Benchmark for K2Cr2HAsO10 (P31)

Volume. Calculations give 14.94 Å³/atom with r2SCAN+rVV10. Measurements give 15.62 Å³/atom (294 K, diffraction) and 15.61 Å³/atom (296 K, diffraction).